First-principles data

AlB3As4 (space group R3m) (on the lattice of AlB3P4) was studied in SCAN+rVV10, where its theoretical E_g equals 0.00 eV. Experimentally, GeSe2 (P21/c) has a band gap of 2.74 eV (at an unstated temperature). Within MN15-L, GeSe2 (space group I-42d) is found to have a theoretical smallest direct gap of 2.621 eV. MoPt2 (space group Immm) (+1.6% biaxial strain in the (100) plane) was studied in LDA, where its theoretical E_g equals 0.00 eV. Experiment gives In2S3 (β, I41/amd) a smallest direct gap of 2.03 eV (300 K, optical). In2S3 (space group R-3c) was studied in HSE06, where its theoretical smallest direct gap equals 1.626 eV. Within HLE16, LaTiTaO6 (space group P-31c) is found to have a relative permittivity ε_r (electronic contribution, averaged over directions) of 5.354, a n_avg (long-wavelength limit, mean over directions) of 2.314 and a birefringence (n_e − n_o) of -0.221. Within optB88-vdW, ScZrN (space group P3m1) is found to have a N(E) within ~0.2 eV of E_F of 0.718 states/eV per atom, a mean magnitude of the group velocity on the Fermi surface of 2.389 10⁵ m/s, a direction-averaged ω_p of 2.767 eV, a Drude plasma frequency for light polarized in the basal plane of 3.017 eV, a free-carrier plasma energy in the c direction of 2.183 eV and a ρ × λ (directional average) of 20.01 10⁻¹⁶ Ω m². Within r2SCAN, YSc3O8 (space group Cm) is found to have a low-frequency dielectric constant of 12.8. Within r2SCAN, ordered RbKSe0.25S0.75 (space group Pm) is found to have a mean atomic volume of 33.4 Å³ per atom. Within PET-MAD-S 1.6 (machine-learned potential), InGaAl2Sb4 (space group Pmm2) (remark: without LO-TO splitting) is found to have a highest Γ-point phonon frequency of 314 1/cm. Within PBEsol, Li4CaSb2 (space group R-3m) (remark: without LO-TO splitting) is found to have a highest Γ-point phonon frequency of 405 1/cm. Within r2SCAN, AlPO4 (space group P2_1) is found to have a theoretical smallest direct gap of 6.291 eV. Within PBEsol, LaYCu2O2Te2 (space group P4mm) is found to have a reciprocal of the direction-averaged inverse hole effective mass of 0.388 m_e, a G_Hill of 18.79 GPa, a polycrystalline Young's modulus (Hill) of 52.24 GPa, a C11 of 161.0 GPa and a C12 of 47.62 GPa.